crystal  space group  case  experiment  functional  volume [Å³ per atom]
MoP$_{2}$Ti  P$\bar{3}$m1, No. 164  -  -  SOGGA  14
AgO$_{3}$P  C2/m, No. 12  -  AgO3P (P21/c): volume = 13.24 Å³/atom (293 K, diffraction)  HISS+SOC  11
AlPd$_{2}$Pt  Fmmm, No. 69  -  -  LDA  14
AgCa$_{2}$Sn  P4/mmm, No. 123  -  -  r2SCAN  26
PdTiZr  P4/nmm, No. 129  +0.8% biaxial strain in the (001) plane  -  PBEsol  18
BaMoO$_{6}$SrZn  F$\bar{4}$3m, No. 216  -  -  LDA+U  12
GePdTi  F$\bar{4}$3m, No. 216  +1.5% biaxial strain in the (110) plane  unstrained GePdTi (P-62m): volume = 15.52 Å³/atom (293 K, diffraction)  PBEsol  17
AlLiPdTi  F$\bar{4}$3m, No. 216  -  -  SCAN  14
CdCu$_{2}$Ru$_{2}$Zn$_{3}$  Fmmm, No. 69  +2% biaxial strain in the (001) plane  -  AM05  14
MgSSeZn  R3m, No. 160  -0.8% biaxial strain in the (10-10) plane  -  r2SCAN  23
CN$_{3}$Ti$_{3}$W  P4/mmm, No. 123  -  -  r²SCAN+SOC  10
V2Ni2GeSi  P4mm  -  -  MACE-MPA-0 (machine-learned potential)  13
Br$_{4}$S$_{4}$TiZr  C2, No. 5  -  -  HSE06+D3  26
As$_{2}$S$_{2}$Se  R$\bar{3}$m, No. 166  -  -  vdW-DF-cx  21
GeIrTi  P$\bar{6}$m2, No. 187  +1.5% uniaxial strain along [0001]  -  HSE06  15
IrPt$_{4}$  I4/m, No. 87  +2% uniaxial strain along [110]  -  HSE06  15